DFT results

r2SCAN+U run on Sr2CuFeO6 (Fm-3m, cubic) finished: atomic volume = 11.3 Å^3/atom
r²SCAN run on K3Os2O7 (I4/mmm, tetragonal) finished: mass per unit volume = 6.36 g cm⁻³, cohesive energy per atom = 4.72 eV atom⁻¹, DOS at the Fermi level = 0.57 per eV per atom
r²SCAN run on Ni2PtZn5 (I4/mmm, tetragonal) finished: compression modulus = 156 GPa
r2SCAN+rVV10 run on LiPbO(OH) (Pc) finished: heat of formation = -1.38 eV atom⁻¹
rev-vdW-DF2 run on Tl2SiS3 (P-1, triclinic) finished: reaction energy for loss of sulfur as a solid = 1.21 eV atom⁻¹, first-step mass loss due to S release = 6.0 %
r²SCAN run on Na2MgF4 (Cmmm, orthorhombic) finished: atomic volume = 13.4 Å^3/atom
PBE run on BaSn (P212121, orthorhombic) finished: heat of formation = -0.67 eV atom⁻¹
r²SCAN run on USiS (P4/nmm, tetragonal) finished: calculated band-gap energy = 0.00 eV
PBE run on Cs5GdS4 (I-4, tetragonal) finished: mass per unit volume = 3.46 g cm⁻³, energy relative to competing phases = 39 meV/atom, cohesive energy per atom = 3.27 eV atom⁻¹
r²SCAN run on CsNiO2 (C2/c, monoclinic) finished: heat of formation = -1.31 eV atom⁻¹
r²SCAN run on Sc2FeAlSi (Pmc21, orthorhombic) finished: mass per unit volume = 3.88 g cm⁻³, energy relative to competing phases = 155 meV/atom, cohesive energy per atom = 4.64 eV atom⁻¹, DOS at the Fermi level = 0.64 per eV per atom
r2SCAN+U run on RbVO2 (P212121) finished: calculated smallest direct gap = 0.57 eV
PET-OMATPES, in a cluster expansion on structures that the potential relaxed and DFT didn't run on Heusler Co2MnSi (Fm-3m), pair: Co Mn (remark: or higher) finished: order–disorder transition temperature from an MLIP-based cluster expansion = 4000 K, temperature of complete disorder from a cluster expansion fitted to a machine-learned potential = 4000 K
r2SCAN+rVV10 run on ordered Ga0.25Al0.75As (P-4m2, tetragonal) finished: atomic volume = 22.7 Å^3/atom
r²SCAN run on HfMoC2 (Pnma, orthorhombic) finished: atomic volume = 11.5 Å^3/atom
r²SCAN run on Ca2YGe2Si2 (P42/nmc) finished: largest site-resolved magnetic moment = 0.04 μ_B, volume magnetization μ0M = 0.03 T, magnitude of the spin polarization at the Fermi level = 2 %, energy of the lowest non-ferromagnetic order relative to the ferromagnetic state = 1.4 meV per magnetic atom
r²SCAN run on UB (R-3m, rhombohedral) finished: mass per unit volume = 13.85 g cm⁻³, energy relative to competing phases = 123 meV/atom, cohesive energy per atom = 6.15 eV atom⁻¹, DOS at the Fermi level = 0.79 per eV per atom
PBE run on Ca3AsN (Pm-3m) finished: heat of formation = -1.09 eV atom⁻¹
r²SCAN run on Rb2Cd2O3 (P21/c, monoclinic) finished: net magnetic moment μ = 0.00 μB per atom
r²SCAN run on Sr2NiRhO6 (P21/c) finished: largest site-resolved magnetic moment = 1.60 μ_B, volume magnetization μ0M = 0.00 T, energy of the lowest non-ferromagnetic order relative to the ferromagnetic state = -12 meV per magnetic atom
r²SCAN run on Li4MgCrN4 (I-42m, tetragonal), spin polarisation off finished: heat of formation = -0.63 eV atom⁻¹
an optimally tuned hybrid (PBE-based, with a spin-orbit correction) run on RaTiO3 (Pm-3m, cubic) finished: calculated optimally tuned hybrid-functional separation between the lowest direct gap and the fundamental gap = 0.00 eV
HSE06 run on Li2CO3 (C2) finished: calculated smallest direct gap = 7.23 eV [experiment: Li2CO3 (C2/c): optical gap = 7.5 eV (roughly, between 7.1 and 7.6 eV by the onset's assumed shape, at 295 K, by reflection electron energy loss spectroscopy)]
r2SCAN+rVV10 run on U2OSe2 (P212121, orthorhombic) finished: mass per unit volume = 9.40 g cm⁻³, energy relative to competing phases = 50 meV/atom, cohesive energy per atom = 6.26 eV atom⁻¹